DFT results

Crystal & Symmetry & Case & Functional & Remark & Result & measured \\
\hline
Ga$_2$Pt$_2$Ca & I4/mmm & - & hybrid DFT (HSE06) & - & N(E) within ~0.2 eV of E$_F$ 0.358 states/eV per atom & - \\
ZrP$_2$S$_6$ & P4$_2$/m & Pb-for-P substitution, 1 out of 8 & r2SCAN+rVV10 & - & substitution energy 2.78 eV & - \\
MnC2O6 & R-3, no. 148 & - & hybrid DFT (HSE06) & doubtful & hole conductivity effective mass (directional harmonic mean) 2.088 mₑ & - \\
SrCa7 & Fm-3m & Y substituting for Sr, 1 in 4 & DFT-PBEsol & - & N(E) within ~0.4 eV of E$_F$ 1.268 states/eV per atom & - \\
triniobium octabromide & - & neutral vacant Br site (site 2 of 4) in a sheet, 33-atom cell, Br-rich growth conditions & DFT (r2SCAN) & - & formation energy E$_f$ 3.59 eV & - \\
Sc$_2$MgGe$_2$ & P4/mbm & neutral C interstitial, calculated in a cell of 30 atoms & hybrid DFT (HSE06) & - & N(E) within ~0.4 eV of E$_F$ 0.265 states/eV per atom & - \\
MoVS2Se2 & P-6m2 & neutral Se-on-S antisite, 24-atom cell & r2SCAN+rVV10 & doubtful: the result may have an error that comes from the set-up or the analysis & average outward relaxation of the first-neighbor shell around the defect 0.037 angstrom & - \\
V$_2$CGe & R3m & - & TM & - & N(E) within ~0.4 eV of E$_F$ 0.659 states/eV per atom & - \\
L12 titanium trialuminide & - & Ir-for-Al substitution, 1 out of 24 & r2SCAN+rVV10 & - & N(E) within ~0.4 eV of E$_F$ 0.436 states/eV per atom & - \\
tellurium tetrabromide & P$\bar{1}$ & neutral Te self-interstitial, 30-atom cell, Br-rich growth conditions & HSE06+D3(BJ) & doubtful: it includes the strain energy of another functional's geometry & formation energy E$_f$ 3.67 eV & - \\
hexagonal yttrium oxide(10$\bar{1}$1) & P$\bar{3}$m1 & 5.5 Å thick layer & hybrid DFT (HSE06) & - & E$_{vac}$ − E$_{VBM}$ 3.63 eV & - \\
YHf2Ni9 & C2/m & neutral Hf-on-Ni antisite (site 3 of 3), 36-atom cell & DFT (r2SCAN) & - & N(E) within ~0.4 eV of E$_F$ 0.791 states/eV per atom & - \\
ordered In$_{0.8}$Ga$_{0.2}$N & R3m & neutral vacant N site (site 1 of 5), calculated in a cell of 30 atoms & DFT-PBEsol & - & calculated largest spacing between adjacent energy levels near the Fermi level 0.383 eV; calculated energy of the lowest unoccupied state relative to the highest occupied state 0.000 eV & In0.8Ga0.2N (alloy, P63mc): band gap = 0.98 eV (film, 10 K, photoluminescence) \\
Zn$_5$Rh$_6$B(001) & Immm & 18.4 Å thick layer & vdW-DF2 & - & E$_{vac}$ − E$_F$ 5.00 eV & - \\
HgCs$_2$ClBr$_3$(100) & Immm & 13.6 Å thick layer & DFT (LDA) & - & E$_{vac}$ − E$_{VBM}$ 5.51 eV & - \\
BiRaO$_2$I & Cmcm & - & HLE16 & - & hole conductivity effective mass (directional harmonic mean) 4.085 mₑ & - \\
LaSr$_2$Te$_3$ & - & (11-20) film, ≈9-Å-thick layer, film plane {110} in the underlying cubic frame, outermost Sr exchanged for Ba & DFT-PBEsol & - & N(E) within ~0.2 eV of E$_F$ 0.360 states/eV per atom & - \\
Mg3Y2Sc & P4/mmm & (110) surface, 5.2 Å film & DFT (r2SCAN) & - & N(E) within ~0.2 eV of E$_F$ 1.220 states/eV per atom & - \\
SiN2 & Pa-3 & Mo substituting for Si, 1 in 16 & r2SCAN+rVV10 & - & total magnetic moment per cell 2 μ_B; maximum atom-resolved spin moment 1.262 μ_B & - \\
IrYGe(110) & Pnma & 7.2 Å thick layer & optB88-vdW & - & E$_{vac}$ − E$_F$ 3.58 eV & - \\
ordered Sn$_{0.375}$Si$_{0.625}$ & Pmm2 & - & HSEsol & - & calculated largest spacing between adjacent energy levels near the Fermi level 0.330 eV; calculated energy of the lowest unoccupied state relative to the highest occupied state 0.330 eV & - \\
CaSc4Zn5 & P4/mmm & (101) surface, 9.9 Å film & WC & - & N(E) within ~0.2 eV of E$_F$ 1.061 states/eV per atom & - \\
CaPS$_3$ & P2$_1$/c & C-for-P substitution, 1 out of 8 & hybrid DFT (HSE06) & - & cell parameter a 6.588 angstrom; b 7.275 angstrom; cell parameter along the c axis 11.23 angstrom; ⟨d$_{NN}$⟩ (dopant site, 4-fold coordination) 1.815 angstrom; ΔV$_{atom}$/V$_{atom}$ -1.032 % & - \\
TiPdNi4 & F-43m & Fe substituting for Pd, 1 in 4 & AM05 & doubtful: it includes the strain energy of another functional's geometry & substitution energy 0.88 eV & - \\
B-Ta2O5 & C2/c & Ag substituting for Ta, 1 in 8 & DFT-PBEsol & - & calculated largest spacing between adjacent energy levels near the Fermi level 2.252 eV; calculated energy of the lowest unoccupied state relative to the highest occupied state 0.472 eV & undoped Ta2O5 (phase not stated): band gap = 3.9 eV \\
VZn3Ga3 & R-3m & - & HISS+SOC & - & N(E) within ~0.4 eV of E$_F$ 0.219 states/eV per atom & - \\
SnSrO$_2$ & Pmmn & - & MS0 & - & atomic volume 21.4 A^3/atom & - \\
RuMo$_2$Nb$_3$ & Cmmm & - & PET-OMat-S (machine-learned potential) & - & ΔH$_f$ -0.18 eV atom⁻¹ & - \\
Ag$_8$Ni(110) & I4/mmm & 18.0 Å thick layer & DFT (LDA) & doubtful: it includes the strain energy of another functional's geometry & surface energy per unit area 1.38 J/m² & - \\
Mg4IrCu3 & P4/mmm & neutral Cu-on-Ir antisite, 32-atom cell, from the pure elements & TPSS & doubtful: it includes the strain energy of another functional's geometry & formation energy E$_f$ 0.56 eV & - \\
Al$_2$K$_2$O$_3$F$_2$ & C2/m & Ga-for-Al substitution, x_Ga = 12.5% & DD-RSH-CAM & - & calculated largest spacing between adjacent energy levels near the Fermi level 8.938 eV; calculated energy of the lowest unoccupied state relative to the highest occupied state 8.938 eV & - \\
BiCuCa(010) & Pnma & 9.2 Å thick layer & SevenNet-0 (machine-learned potential) & - & surface energy per unit area 0.55 J/m² & - \\